Simulation summary

| Formula | Space group | Case | Method | Remark | Result | experiment |
|---|---|---|---|---|---|---|
| As1 Bi1 Hg1 Sn1 | I2$_{1}$2$_{1}$2$_{1}$ | - | DFT-r2SCAN | - | unit cell dimension a 6.301 Å; lattice parameter b 6.495 Å; c-axis length 12.94 Å; ρ 7.568 g/cc; average nearest-neighbor distance 2.729 Å | - |
| F8 Mg1 O2 V2 | C2/m | - | r2SCAN+D3(BJ) | - | unit cell dimension a 8.466 Å; lattice parameter b 6.399 Å; ρ 2.845 g/cc; average nearest-neighbor distance 1.752 Å; β angle of the conventional unit cell 117.1 ° | - |
| Cl4 Cs2 F2 Ge1 | I4/mmm | under 1 GPa pressure | DFT-r2SCAN | - | unit cell dimension a 6.842 Å; c-axis length 10.19 Å; ρ 3.608 g/cc; average nearest-neighbor distance 2.403 Å; shortest F nearest-neighbour distance 1.807 Å; distance from F to its farthest first-shell neighbor 1.807 Å | - |
| Ge3 Sn1 Te8 | P$\bar{4}$ | - | DFT-PBEsol | doubtful | unit cell dimension a 5.950 Å | - |
| Ag1 Pt3 | C2/m | - | DFT-r2SCAN | - | unit cell dimension a 4.792 Å; lattice parameter b 2.770 Å; c-axis length 9.568 Å; ρ 18.39 g/cc; average nearest-neighbor distance 2.767 Å; mean bond length at the Pt site for 12-fold coordination 2.804 Å | - |
| Pd1 V2 | P4/nmm | under 4 GPa pressure | DFT-r2SCAN | - | unit cell dimension a 2.952 Å; c-axis length 9.316 Å; ρ 8.521 g/cc; average nearest-neighbor distance 2.554 Å; shortest Pd nearest-neighbour distance 2.568 Å; distance from Pd to its farthest first-shell neighbor 2.971 Å | - |
| chalcostibite CuSbS$_{2}$ | - | ε_[100] = +2.4%, uniaxial | DFT-HSE06 | - | unit cell dimension a 6.213 Å; lattice parameter b 3.795 Å; c-axis length 14.50 Å; ρ 4.845 g/cc; average nearest-neighbor distance 2.360 Å; shortest S nearest-neighbour distance 2.332 Å | CuSbS2 (orthorhombic chalcostibite, Pnma): a = 6.021, b = 3.802, c = 14.501 Å (powder XRD, on the paper's own axes); unstrained CuSbS2 (chalcostibite, Pnma): density 5.01 g/cm³ (calculated from X-ray cell) |
| N1 O1 Se2 | P$\bar{1}$ | under 0.5 GPa pressure | r2SCAN+D3(BJ) | - | unit cell dimension a 4.100 Å; lattice parameter b 7.825 Å; c-axis length 10.29 Å; ρ 4.147 g/cc; average nearest-neighbor distance 1.712 Å; shortest N nearest-neighbour distance 1.713 Å | - |
| Cu2 S1 Se3 Si1 Zn1 | Cm | (001) in-plane biaxial strain of -0.8% | DFT-HSE06 | - | unit cell dimension a 7.638 Å; lattice parameter b 7.705 Å; c-axis length 6.735 Å; ρ 4.956 g/cc; average nearest-neighbor distance 2.269 Å; shortest Se nearest-neighbour distance 2.288 Å | - |
| Au2 La1 Sn1 Zn1 | F222 | - | DFT-PBEsol | doubtful | unit cell dimension a 6.022 Å; lattice parameter b 6.026 Å | - |
| B1 Ba1 F1 O3 Zn1 | P$\bar{6}$ | - | DFT-r2SCAN | - | unit cell dimension a 5.062 Å; c-axis length 4.294 Å; ρ 4.890 g/cc; average nearest-neighbor distance 1.770 Å; shortest B nearest-neighbour distance 1.377 Å; distance from B to its farthest first-shell neighbor 1.377 Å | a = 5.066, c = 4.28 Å (diffraction) |
| Au1 N1 Sr2 | R$\bar{3}$m | - | DFT-HSE06 | - | unit cell dimension a 3.884 Å; c-axis length 22.66 Å; ρ 6.500 g/cc; average nearest-neighbor distance 2.788 Å | - |